First-principles data

Crystal & Space group & Case & Method & Average volume per atom [A^3/atom] & expt. \\
\hline
ZnCdSeTe & P3m1 & -1% biaxial strain in the (11-20) plane & PBEsol & 28 & - \\
spinel magnesium indium oxide & Fd$\bar{3}$m, cubic & - & PBE & 13 & - \\
Sr2TiZrO6 & P4/mmm & - & LDA & 13 & - \\
GeSi$_{3}$TaTi & C222, orthorhombic & -3% (010) biaxial strain & r2SCAN & 14 & - \\
nickel antimonide & F$\bar{4}$3m, cubic & - & MACE-MPA-0 (machine-learned potential) & 24 & NiSb (P63/mmc): volume 17.28 Å³/atom (diffraction) \\
Sn3Ge3Si4 & Imm2 & +1.5% uniaxial strain along [010] & SevenNet-0 (machine-learned potential) & 25 & - \\
MgS$_{3}$Se$_{2}$Zn$_{4}$ & R3m, rhombohedral & - & PBE & 23 & - \\
MgZnO2 & P3m1 & - & rigid-ion Morse (force field) & 12 & - \\
Bi$_{4}$CdO$_{12}$Zn & Pm, monoclinic & +0.8% (100) biaxial strain & PBE & 15 & - \\
CdHgS$_{2}$ & R$\bar{3}$m, rhombohedral & - & MACE-MPA-0 (machine-learned potential) & 21 & - \\
ClKS$_{3}$ & R3m, rhombohedral & - & PBEsol & 28 & - \\
AsIn$_{6}$P$_{5}$ & C222, orthorhombic & -0.8% (001) biaxial strain & LDA & 25 & - \\
thorium ditelluride & Pnma, orthorhombic & - & optB88-vdW & 32 & - \\
Al$_{2}$O$_{6}$PbZr & P4/mmm, tetragonal & - & SevenNet-0+D3(BJ) (machine-learned potential) & 10 & - \\
CdN$_{2}$Si & P3m1, trigonal & at a pressure of 3 GPa & PBE+D3(BJ) & 12 & - \\
SrMg & Pm-3m & - & SevenNet-l3i5 (machine-learned potential) & 37 & - \\